Computed values

Q: What does DFT (PBEsol) give for a neutral In vacancy (next to 6 In) in CaPdIn4 (P21/m) (24-atom cell)?
A: The DOS near EF (about ±0.4 eV) is 0.414 states/eV per atom.

Q: What does DFT (PBEsol) give for Ta_{Zr} in monoclinic ZrTi4Mn (C2/m, no. 12) (x_Ta = 25%)?
A: The DOS near EF (about ±0.4 eV) is 1.047 states/eV per atom.

Task: estimate the hybrid DFT (HSE06) result for Sn_{Mg} in tetragonal Mg2WPd9 (P4/mmm, no. 123) (sublattice concentration 1/8).
Answer: DOS near EF (about ±0.4 eV) 0.327 states/eV per atom

Task: estimate the r²SCAN+D3(BJ)-ATM result for Vac_{P} (q = 0) in hexagonal Ti5P3 (P63/mcm, no. 193) (supercell of 32 atoms).
Answer: DOS near EF (about ±0.4 eV) 0.786 states/eV per atom

Task: estimate the WC result for monoclinic Fe13Si2 (C2/m, no. 12).
Answer: DOS near EF (about ±0.4 eV) 0.816 states/eV per atom, spin polarisation of the electronic states near the Fermi level 13.76 % and max. atomic spin moment ms 2.311 μ_B

Q: What does DFT (PBEsol) give for W4Mo3 (R3m)?
A: The DOS near EF (about ±0.4 eV) is 0.556 states/eV per atom.

Task: estimate the TM result for cubic MgRuIrGe (F-43m, no. 216).
Answer: DOS near EF (about ±0.4 eV) 0.434 states/eV per atom

Task: estimate the r²SCAN+SOC result for In2Ga5GeP2Sb6 (P1) (close pair).
Answer: DOS near EF (about ±0.4 eV) 0.095 states/eV per atom

Task: estimate the HSEsol result for tetragonal TiNbAl2 (P4/mmm, no. 123).
Answer: DOS near EF (about ±0.4 eV) 0.441 states/eV per atom

When MnCo2Ge (Fm-3m) is measured, the ordered moment is 3.25 μB (for Mn, XMCD).
Q: What does hybrid DFT (HSE06) give for L21 MnCo2Ge?
A: The DOS near EF (about ±0.4 eV) is 0.384 states/eV per atom, the spin polarisation of the electronic states near the Fermi level is -12.66 % and the max. atomic spin moment ms is 3.578 μ_B.

Task: estimate the DFT (PBEsol) result for Er3GaO (Pm-3m).
Answer: DOS near EF (about ±0.4 eV) 3.180 states/eV per atom, spin polarisation of the electronic states near the Fermi level -90.58 % and max. atomic spin moment ms 2.403 μ_B

Task: estimate the hybrid DFT (HSE06) result for rhombohedral Mg2YPd4Al (R-3m, no. 166).
Answer: DOS near EF (about ±0.4 eV) 0.320 states/eV per atom

Task: estimate the DFT (PBEsol) result for a neutral Si vacancy (site 1 of 8) in Zr2Ti5NiSi8 (Pm) (32-atom cell).
Answer: DOS near EF (about ±0.4 eV) 0.589 states/eV per atom

Task: estimate the DFT (r2SCAN) result for tetragonal La2Rh4AlGe3 (P-4m2, no. 115).
Answer: DOS near EF (about ±0.4 eV) 0.606 states/eV per atom

Task: estimate the DFT (r2SCAN) result for Br substituting for Te in HfTe4 (C2/c) (1 in 24).
Answer: DOS near EF (about ±0.4 eV) 0.223 states/eV per atom

Task: estimate the DFT (PBEsol) result for Pt_{Ni} (next to 4 Mn and 8 Ni) in tetragonal MnFe2Pd4Ni5 (P4/mmm, no. 123) (x_Pt = 10%).
Answer: DOS near EF (about ±0.4 eV) 0.873 states/eV per atom, spin polarisation of the electronic states near the Fermi level -34.04 %, net magnetic moment of the simulation cell (spin only) 27.58 μ_B and max. atomic spin moment ms 3.364 μ_B

Task: estimate the DFT (r2SCAN) result for orthorhombic MnFeZnAl (Pmmm, no. 47).
Answer: DOS near EF (about ±0.4 eV) 0.522 states/eV per atom, spin polarisation of the electronic states near the Fermi level -36.65 %, G_Hill 66.33 GPa, modulus of elasticity (Hill average) 166.8 GPa, max. atomic spin moment ms 3.334 μ_B and mixing energy relative to Fe2ZnAl and Mn2ZnAl in the P4/mmm structure -12.66 meV/atom

Task: estimate the hybrid DFT (HSE06) result for La2Zn3AlGe4 (P-4m2) (remark: doubtful).
Answer: DOS near EF (about ±0.4 eV) 0.292 states/eV per atom

Q: What does mBEEF give for B11 TiAg (P4/nmm)?
A: The DOS near EF (about ±0.4 eV) is 0.525 states/eV per atom.

Q: What does DFT (r2SCAN) give for a neutral Sn vacancy in La4Ga3Sn (Pmm2) (32-atom cell)?
A: The DOS near EF (about ±0.4 eV) is 0.973 states/eV per atom.

Task: estimate the AM05+SOC result for a neutral Ni-on-Ge antisite in PtNiGe (P4/nmm) (24-atom cell).
Answer: DOS near EF (about ±0.4 eV) 0.575 states/eV per atom, net magnetic moment of the simulation cell (spin only) 1.433 μ_B, max. atomic spin moment ms 0.646 μ_B and maximum absolute local orbital moment 0.057 μ_B

Q: What does DFT (LDA) give for tetragonal Y5Zn2Bi (I4/mcm, no. 140)?
A: The DOS near EF (about ±0.4 eV) is 1.008 states/eV per atom.

Task: estimate the r²SCAN+SOC result for hexagonal Sc5Si3 (P63/mcm, no. 193).
Answer: DOS near EF (about ±0.4 eV) 0.603 states/eV per atom

Task: estimate the DFT (PBEsol) result for V3CrSnTe8 (R3m).
Answer: DOS near EF (about ±0.4 eV) 0.517 states/eV per atom, spin polarisation of the electronic states near the Fermi level 38.60 % and max. atomic spin moment ms 3.019 μ_B